Computed values

crystal  symmetry  system  method  result  observed
Pb2 Se1 Te1  R-3m, #166  +1.5% biaxial strain in the (0001) plane  HSE06 hybrid DFT  calculated band gap 0.86 eV  unstrained PbSe0.5Te0.5 (alloy, Fm-3m): band gap 0.3 eV (300 K, optical gap)
Ca2Na2SeTeF2  P4mm  -  r2SCAN meta-GGA  calculated band gap 2.15 eV  -
Cu1 Pt1  P6$_3$/mmc, #194  -  DFT (PBEsol)  lattice constant a 2.696 Å; lattice constant c 8.528 Å; density 16.00 g/cm³; mean distance to the nearest neighbour 2.640 Å; mean distance from Pt to its 12 nearest neighbours 2.668 Å  Cu1 Pt1 (hongshiite, R-3m): density 15.63 g/cm³
As2 Ge1 K2  Ibam, #72  -  HSE06 hybrid DFT  highest zone-centre vibration of the computed cell 278.0 cm⁻¹  -